1. ε-NiIn: r2SCAN meta-GGA enthalpy of formation -0.2 eV atom⁻¹ [experiment: formation enthalpy -47.3 kJ/mol (at 298 K)]
2. film of cubic BaS (100) on hexagonal PrBr3 (11-20): r²SCAN+rVV10 with HSE06 band edges (remark: 4f levels left out) E_v(film) - E_v(substrate) 2.74 eV, E_c(film) - E_c(substrate) 1.50 eV